Simulation summary

spinel mercury chromium selenide by r2SCAN0 -> θ_D 259 K [experimental value: Debye temperature = 540 K (spinel, high temperature range)]
corundum-type V2O3 [R-3c] by PBE0 -> θ_D 685 K [experimental value: Debye temperature = 625.2 K (α-Al2O3 type (trigonal), single crystal, 298 K, from elastic constants, from Hill average moduli, ultrasonic pulse)]
rhombohedral boron carbide by r2SCANh -> θ_D 1481 K [experimental value: Debye temperature = 1480 K (polycrystal, from elastic constants, ultrasonic pulse-echo overlap)]
CoLuC2 [Amm2, No. 38] by r2SCANh -> θ_D 501 K [experimental value: Debye temperature = 444 K (orthorhombic CeNiC2-type, calorimetric, low temperature specific heat)]